First-principles data

Within revPBE, δ-AlO(OH) (Pmn21, orthorhombic) is found to have a unit-cell parameter a of 2.877 angstrom, a cell length b of 4.313 angstrom and a c lattice constant of 4.818 angstrom. In experiments on it, a = 2.83 Å (single crystal, 295 K, single-crystal X-ray diffraction, on the paper's own axes).